Calculated properties

MnFePd6 (P4/mmm, tetragonal) | r2SCAN meta-GGA | volume 14.6 A^3/atom
LiPd (11-23) (P-6m2, hexagonal) | r2SCAN meta-GGA | vacuum work function 3.27 eV
Mg3Ni3MnO8 (C2/m, monoclinic) | r2SCAN+U | enthalpy of formation -2.12 eV per atom
SrMg8Al4 (I4/mmm, tetragonal) | r2SCAN meta-GGA | ρ_calc 2.27 g/cm³ | decomposition energy ΔEd (compound minus competing phases) 17 meV per atom | cohesive energy per atom 2.38 eV per atom | density of states at the Fermi level 0.40 per eV per atom
BiInSeS2 (Pnma, orthorhombic) | HSE06 hybrid DFT | calculated electronic band gap 2.04 eV
half-Heusler TbNiSb | HSE06 hybrid DFT (remark: 4f levels left out) | calculated electronic band gap 0.47 eV
RbScO2 (P63/mmc) | r2SCAN meta-GGA | calculated electronic band gap 4.01 eV
Ba3IrO6 (C2/m, monoclinic) | r2SCAN meta-GGA | net spin moment 0.00 μB/atom
AgCd2AlTe4 (I-4) | r2SCAN+rVV10 | shear modulus of elasticity 15 GPa | Young's modulus E 40 GPa
cubic Ag3PO4 | HSE06 hybrid DFT | volume 14.0 A^3/atom; vs observed: volume = 13.68 Å³/atom (diffraction)
roquesite (CuInS2) | r2SCANh | enthalpy of formation -0.69 eV per atom; vs observed: formation enthalpy = -221.7 kJ/mol, or -0.5744 eV/atom
Y3IrO (010) (Cmcm, orthorhombic) | r2SCAN+rVV10 | surface energy per unit area 1.09 J/m2
NbCoB3 (Cmcm, orthorhombic), spin-unpolarized | r2SCAN meta-GGA | ρ_calc 7.07 g/cm³ | cohesive energy per atom 6.49 eV per atom | density of states at the Fermi level 0.264 per eV per atom
Mg2CuAg (P4/mmm, tetragonal) | r2SCAN meta-GGA | calculated electronic band gap 0.00 eV
La2HgO4 (C2/m, monoclinic) | r2SCAN meta-GGA | enthalpy of formation -2.82 eV per atom
LaAlTeO6 (P-31c, trigonal) | HSE06 hybrid DFT | volume 12.9 A^3/atom